First-principles data

Task: estimate the WC result for K2SbO3F [I4mm].
Answer: calculated smallest direct gap 1.771 eV

Q: What does LDA give for β-Nb2C [P-31m]?
A: The energy of formation is -0.57 eV/atom.
In the lab, Nb2C (phase not stated) shows a formation enthalpy of -45.4 kcal/mol (298 K).

Task: estimate the HSE06 result for MgZn2O3 [I4/mmm, no. 139].
Answer: calculated smallest direct gap 4.423 eV
Experimentally, MgZn2O3 (alloy, P63mc) has a band gap of 3.99 eV (film, optical transmission).

Q: What does r2SCAN give for Ru4CuAl5 [P-6m2]?
A: The volume is 13.8 Å³/atom.

Q: What does PBEsol give for Pd2B [C2/m] (on the lattice of Ni2B)?
A: The density of states within about 0.2 eV of the Fermi level is 0.231 states/eV per atom, the Drude plasma energy (mean over directions) is 6.251 eV and the resistivity times mean free path, ρλ (mean over directions) is 10.06 10⁻¹⁶ Ω m².

Task: estimate the PBEsol result for Lu2AlSn3O6 [C2/m, no. 12].
Answer: volume 14.9 Å³/atom

Task: estimate the HSEsol result for Sn2TeSe6 [C2/m, no. 12].
Answer: calculated band gap 0.54 eV

Task: estimate the PBEsol result for Sn4PbTe5 [I4, no. 79].
Answer: bulk modulus 46 GPa

Task: estimate the HISS result for AgLaYAl [F-43m] (remark: without LO-TO splitting).
Answer: top optical phonon 215 cm-1

Task: estimate the HSE06 result for YInF6 [Fm-3m, no. 225].
Answer: mean electron mass 0.64 m_e

Task: estimate the PBEsol result for ordered InAs0.5Sb0.5 [Pmm2, no. 25].
Answer: energy of formation -0.12 eV/atom

Q: What does HSE06 give for ordered Cd0.5Zn0.5GeP2 [I-4, no. 82] (remark: doubtful: it includes the strain energy of another functional's geometry)?
A: The energy of formation is -0.21 eV/atom.

Task: estimate the BEEF-vdW result for AgCaAsS4 [I-4, no. 82].
Answer: hole mass (harmonic mean over directions) 2.246 m_e

Task: estimate the HSE06 result for TaNb6Au [Pm-3, no. 200].
Answer: volume 17.9 Å³/atom

Q: What does r²SCAN+D3(BJ) give for BiScO3 [R-3, no. 148]?
A: The energy of formation is -2.53 eV/atom.

Task: estimate the PBEsol result for ordered Sr3Si0.5Ge0.5O [Imm2, no. 44] (under an applied pressure of 0.5 GPa).
Answer: lowest optical phonon at the zone centre (negative if imaginary) 14.08 cm⁻¹